Calculated properties

compound, symmetry, measured, functional, result
L12 Mn3Ir, -, "a = 3.794 Å (γ', ordered Cu3Au type)", HSEsol, a 3.865 Å
SmAlO3 perovskite, -, "a = 5.29, b = 7.474, c = 5.291 Å (diffraction, on the paper's own axes)", vdW-DF2, a 5.434 Å; b 7.653 Å; unit-cell edge length c 5.399 Å
cubic Laves phase TaCo2, -, "a = 6.729 Å (β, f.c.c.)", r2SCAN+D4, a 6.741 Å
NaYbP2S6, P-1, -, HSE06+D3, a 6.704 Å; b 6.913 Å; unit-cell edge length c 8.959 Å; interaxial angle alpha 87.74 °; unit cell parameter beta 87.61 °; γ 88.24 °